crystal; space group; system; method; remark; result; expt.
Ba₂AsPBr₂; P1, triclinic; superlattice with a 1 + 1 repeat; r2SCAN meta-GGA; doubtful: the gap is so narrow that the bands may be inverted; mean electron mass 0.21 electron masses; -
In₂GaAs₃; I4̄m2, tetragonal; -; r2SCAN meta-GGA; -; energy of formation -0.39 eV per atom; -
TaWMo₄; Cmme, orthorhombic; superlattice with a 2 + 2 repeat; DFT (PBE); -; density of states within about 0.4 eV of the Fermi level 0.556 states/eV per atom; -
WSe₂ (tungsten diselenide); -; 2D sheet, bilayer, 180° twist, Se above a hollow site; rev-vdW-DF2; -; ionization potential 5.28 eV; -
MoSTe; -; 2D sheet, 180°-twisted bilayer, Te-on-S stacking; r2SCAN+D3(BJ); doubtful; work function 6.01 eV; -
VSSe; -; sheet, two layers, turned 180°, Se over V; LDA (VWN); -; "density of states within about 0.2 eV of the Fermi level 0.837 states/eV per atom; largest spin moment on one atom 0.000 μB"; -
KLaHf₂O₆; P4/mmm, tetragonal; -; DFT (PBEsol); -; volume 13.6 Å³ per atom; -
HfZrO₄ (HZO); Pca2₁, orthorhombic; superlattice with a 2 + 2 repeat; DFT (PBEsol); -; mean distance from Zr to its 7 nearest neighbours 2.154 Å; -
In₆AsPSb₄; P3m1, trigonal; superlattice with a 1 + 1 repeat; PET-OMAD-S (machine-learned potential); -; elastic constant C44 19.23 GPa; -
InSe (indium monoselenide); -; 2D sheet, 180°-twisted bilayer, Se-on-In stacking; PBE+D3(BJ); -; ionization potential 5.66 eV; -
MoTe2; -; sheet, two layers, parallel, Te over Te; HSE06@PBE; -; computed band gap 1.49 eV; -
HfSTe; -; sheet; DFT-LDA; -; work function 4.87 eV; -
CsSnClBr₂; P4/mmm, tetragonal; -; PET-OMat-S (machine-learned potential); -; energy of formation -1.45 eV per atom; -
Sb₂SeTe₂; -; 2D sheet; DFT (PBEsol); doubtful; electron affinity 4.14 eV; -
HfGe; P63/mmc; -; SCAN; doubtful: it includes the strain energy of another functional's geometry; energy of formation -0.53 eV per atom; -
LiNbO3-type lithium tantalate; -; -; DFT (PBE); -; volume 10.8 Å³ per atom; volume = 10.56 Å³/atom (diffraction)
BiSbSe3; -; sheet; PBE+D3(BJ); -; energy of formation -0.26 eV per atom; -
CoNiSSe; P6̄m2, hexagonal; superlattice with a 2 + 2 repeat; DFT (PBE); -; volume 14.1 Å³ per atom; -
KLiTaNbO₆; R3, rhombohedral; superlattice with a 1 + 1 repeat; DFT (PBEsol); -; highest zone-centre vibration of the computed cell 921.2 cm⁻¹; -
HfZrTi₂Nb₂N₆; P3m1, trigonal; superlattice with a 2 + 2 repeat; LDA (VWN); -; density of states within about 0.4 eV of the Fermi level 0.390 states/eV per atom; -
AsSbSe₂Te; -; 2D sheet, 180°-twisted bilayer, Se-on-Te stacking; vdW-DF-cx; doubtful: the k-points may have missed a band edge, or a crossing of bands; electron affinity 4.86 eV; -
AgNiPdSn; P3m1, trigonal; -; PET-OMat-S (machine-learned potential); -; bulk modulus 74 GPa; -
CdBr₂ (cadmium bromide); -; 2D sheet, bilayer, one layer rotated by 180°, Br directly above Br; r2SCAN+D3(BJ); -; "lattice constant a 3.982 Å; mean distance to the nearest neighbour 2.785 Å; height between the outermost atoms 10.15 Å; spacing of the two layers' centres 7.002 Å"; -
ZrSnSSe₃; P3m1, trigonal; superlattice with a 1 + 1 repeat; PBE+D3(BJ); -; hole mass (harmonic mean over directions) 0.510 m_e; -
KTlPb₂I₆; Amm2, orthorhombic; superlattice with a 1 + 1 repeat; DFT-LDA; -; volume 38.3 Å³ per atom; -
SnGeSTe; Pmc2₁, orthorhombic; -; rev-vdW-DF2; -; "density 5.373 g/cm³; mean distance to the nearest neighbour 2.652 Å; lattice constant a 4.021 Å; lattice constant b 4.913 Å; lattice constant c 10.98 Å; mean distance from S to its 3 nearest neighbours 2.566 Å"; -
Sn₂SeS₃; C2, monoclinic; -; r2SCAN meta-GGA; -; energy of formation -0.41 eV per atom; -
CrSiMo₂N₄; P3̄m1, trigonal; superlattice with a 2 + 2 repeat; DFT (PBEsol); -; computed band gap 0.00 eV; -
BiSbS₃; -; 2D sheet; r2SCAN+D3(BJ); -; computed band gap 1.14 eV; -
ZnSiO₃ (zinc metasilicate); C2/m, monoclinic; -; SevenNet-l3i5 (machine-learned potential); -; bulk modulus 170 GPa; ZnSiO3 (ilmenite): bulk modulus = 216 GPa (K' assumed 4, static compression XRD)
VW; Pm-3m; 1 + 1 superlattice; PET-OMat-S (machine-learned potential); -; volume 14.7 Å³ per atom; -
WSeTe; -; 2D sheet; optB86b-vdW; doubtful; ionization potential 5.45 eV; -